Calculated properties

We ran PBEsol on monoclinic MgZn₄CdO₆ (C2) and found that its mean atomic volume is 12.5 Å³ per atom.
When monoclinic Al₃GaO₆ (Cm) is calculated with PBE, the mean atomic volume is 10.0 Å³ per atom.
We ran LDA on the (100) surface of SnPbGe2 (Pmn21) (8.8 Å film) and found that its work function is 4.70 eV.
When the (112̄0) face of trigonal Bi₃Se₂S (P3̄m1) (6.8 Å thin film) is calculated with PBEsol, the average nearest-neighbor distance is 2.839 Å, the slab thickness d between the centres of the outermost atoms is 4.618 Å and the closest atom–atom distance is 2.775 Å.
When a neutral Al-on-Zn antisite in ZnInAlS4 (R3m) (28-atom cell) is calculated with PBE, the average nearest-neighbor outward relaxation at the defect site is -0.076 Å and the maximum host-atom displacement is 0.274 Å.
We ran PBE on the (11-20) surface of Cd2Mn3Te5 (R3m) (6.8 Å film) (remark: not the ground state) and found that its calculated E_g is 0.00 eV.
We ran PBEsol on chalcopyrite LiGaTe₂ and found that its E_form is -0.58 eV/atom.
We ran r2SCAN on Hf substituting for Mg in C15 MgZn2 (Fd-3m) (1 in 8) and found that its substitutional energy is -0.27 eV.
We ran LDA on triclinic ZrTi₃O₈ (P1) (remark: doubtful: the cells may differ in a second way, such as a distortion that only some of them made, so their differences needn't come from the stated change) and found that its calculated E_g is 2.26 eV.
We ran PBEsol on L12 PdCu3 (Pm-3m) and found that its a-axis lattice constant is 3.650 Å, its volumetric mass density is 10.15 g/cc, its average nearest-neighbor distance is 2.581 Å and its closest atom–atom distance is 2.581 Å. In experiments on it, a = 3.722 Å (L1_2).
We ran r2SCAN on the (100) face of tetragonal Ba₂SnPbO₆ (I4/m) (5.9 Å thin film) and found that its average nearest-neighbor distance is 2.136 Å, its slab thickness d between the centres of the outermost atoms is 5.226 Å and its closest atom–atom distance is 1.938 Å.
We ran PBE on the (010) face of monoclinic YNbO₄ (16.6 Å thin film) and found that its γ_surf is 0.99 J m-2.
We ran r²SCAN+rVV10 on a bismuth atom occupying a tellurium lattice site (Bi_Te) (4-fold site) in orthorhombic NaAlTe₂ (Amm2) (sublattice concentration 1/18) and found that its electronic density of states near the Fermi level (within about 0.4 eV) is 0.341 states/eV per atom.
We ran HSE06@PBE on the (010) face of orthorhombic InGaAlAs₃ (Imm2) (8.2 Å thin film) and found that its calculated minimum direct band gap is 1.862 eV.
When Sn4S4Te3Se (P3m1) is calculated with r²SCAN+D3(BJ) (remark: doubtful: it includes the strain energy of another functional's geometry), the E_form is -0.32 eV/atom.
We ran vdW-DF2 on orthorhombic Ta₂VC₃ (Immm) and found that its electronic density of states near the Fermi level (within about 0.2 eV) is 0.457 states/eV per atom.
When a neutral missing titanium atom (V_Ti) in tetragonal YTiGe (P4/nmm) (24-site supercell, all Δμ = 0 relative to the elemental phases) is calculated with MACE-MPA-0 (machine-learned potential), the defect formation energy is 1.74 eV.
We ran r2SCAN on a sheet of PtS2 (P-3m1) (1 layer) and found that its E_vac − E_CBM is 4.61 eV.
We ran PBE on the (100) face of orthorhombic In₃As₂Sb (Imm2) (8.9 Å thin film) and found that its γ_surf is 0.39 J m-2.
We ran r²SCAN+rVV10 on tetragonal AgAuCu₂In₈ (P422) (remark: doubtful: it includes the strain energy of another functional's geometry) and found that its E_form is -0.07 eV/atom.
When MnCoSn2O6 (R3) is calculated with PBE (remark: not the ground state), the net spin moment is 0.80 Bohr magnetons per atom.
When the (100) face of B27 TiSi (9.7 Å thin film) is calculated with PBEsol, the work function is 3.03 eV.
We ran PBEsol on the (001) face of face-centered cubic Pt (7.8 Å thin film) and found that its electronic density of states near the Fermi level (within about 0.2 eV) is 1.734 states/eV per atom.
When the (010) face of orthorhombic Ti₂N₂O (Cmc2₁) (6.1 Å thin film) is calculated with PBEsol+U, the E_vac − E_VBM is 4.46 eV.
When SiSn (Imm2) is calculated with PBE, the E_form is 0.20 eV/atom.
When fcc In is calculated with PBEsol, the mean atomic volume is 25.3 Å³ per atom. Measurements on In (I4/mmm) find a volume of 26.14 Å³/atom (diffraction).
We ran PBE on Br substituting for Se in PtSeTe (P3m1) (1 in 9) (remark: doubtful: it relaxed to a cell whose proportions differ from the given one's by over 8%) and found that its electronic density of states near the Fermi level (within about 0.4 eV) is 0.335 states/eV per atom.
When cubic Al₃InP₄ (P4̄3m) is calculated with WC, the mean atomic volume is 21.6 Å³ per atom.
When the (010) face of monoclinic Sn₂Ge₃Se₂Te₃ (Cm) (6.3 Å thin film) is calculated with PBEsol, the average nearest-neighbor distance is 2.655 Å, the slab thickness d between the centres of the outermost atoms is 4.469 Å and the closest atom–atom distance is 2.348 Å.
We ran LDA on NiCuAl (Imm2) (remark: doubtful: it includes the strain energy of another functional's geometry) and found that its E_form is -0.35 eV/atom.
When hexagonal VGe₂ (P6₂22) is calculated with PBEsol, the electronic density of states near the Fermi level (within about 0.2 eV) is 0.641 states/eV per atom.
We ran PBEsol on tetragonal MnFeNi₆ (P4/mmm) (-2% biaxial strain in the (001) plane) and found that its electronic density of states near the Fermi level (within about 0.4 eV) is 0.859 states/eV per atom, its near-E_F spin polarization is -17.94 % and its highest spin magnetic moment among all atomic sites is 3.151 μB.